Formula  Symmetry  System  Theory  Calculated bandgap energy [eV]  experimental value
Nb3LiO8  Cm, no. 8  under 2 GPa pressure  HSE06 hybrid DFT  3.9  Nb3LiO8 (P21/c) at ambient pressure: band gap 3.89 eV (powder, optical absorption edge)